Simulation summary

At the DFT (PBE) level, CePtIn2 (space group Cmcm) shows an enthalpy of formation of -0.67 eV atom⁻¹.

At the DFT (PBE) level, Ba2LuWO6 (space group Fm-3m) shows an enthalpy of formation of -2.85 eV atom⁻¹.

At the RPBE against the same mixture level, Lu2NiGe3 (space group P6/mmm) (compare: mixture) shows a RPBE reaction energy for formation from the competing phases of 52 meV/atom.

According to r2SCAN meta-GGA, ScPd2 (space group I4/mmm) has a magnetization M of 0.00 Bohr magnetons per atom.

In experiments on CoPt (P4/mmm), the net moment is 1.2 μB/atom. According to DFT (PBE), L10 CoPt has a magnetization M of 1.14 Bohr magnetons per atom.

At the constrained RPA (on r2SCAN's bands without spin) level, VP2O7 (space group C2) (bands: r2scan) shows a cRPA Hubbard U for the frontier d bands of 4.1 eV, an on-site exchange interaction J of the frontier d bands in the constrained random-phase approximation of 0.43 eV, a cRPA U/W ratio of the frontier d bands of 6.40 and an ion-to-ion electron-transfer cost over the orbitals' spread due to hopping of 5.31.

At the r2SCAN meta-GGA level, Ag2CoTe2 (space group Ibam) shows an enthalpy of formation of -0.01 eV atom⁻¹.

According to r2SCAN+U, Na2UTcO6 (space group P2_1/c) has an enthalpy of formation of -2.47 eV atom⁻¹.

At the r2SCAN+rVV10 level, Tl3HgCl5 (space group Fm-3m) shows an enthalpy of formation of -0.99 eV atom⁻¹.

At the r2SCAN meta-GGA level, TaRe (space group Pm-3m) (no spin) shows a K_0 of 299 GPa.

At the r2SCAN meta-GGA level, SrAuAs (space group P6_3/mmc) shows a volumetric mass density of 8.03 g/cm3, a crystal binding energy relative to isolated atoms of 3.76 eV atom⁻¹ and a density of states at the Fermi level of 0.033 per eV per atom.

According to r2SCAN meta-GGA, CaIrGe (space group Pnma) has an average volume per atom of 18.8 Å3/atom.

At the DD-r2SCANH with spin-orbit coupling level, SrGeTeO6 (space group P312) shows a minimum direct energy gap less the fundamental gap with the dielectric-dependent hybrid DD-r²SCANH of 0.18 eV.

According to HSEsol, beta-CsBiS2 (space group P2_1/c) has an average volume per atom of 33.2 Å3/atom.

According to r2SCAN meta-GGA, Cu2SiSe3 (space group Cc) has an enthalpy of formation of -0.36 eV atom⁻¹.

According to r2SCAN+rVV10, Cu2ZnTcO6 (space group P-1) (remark: the magnetic order is undecided) has a magnetization M of 0.00 Bohr magnetons per atom.